Computed values

PET-OMat-S (machine-learned potential) predicts that β-brass (ZnCu) (space group Pm-3m) has an atomic volume of 13.0 Å³/atom. In experiments on it, the volume is 12.77 Å³/atom (diffraction).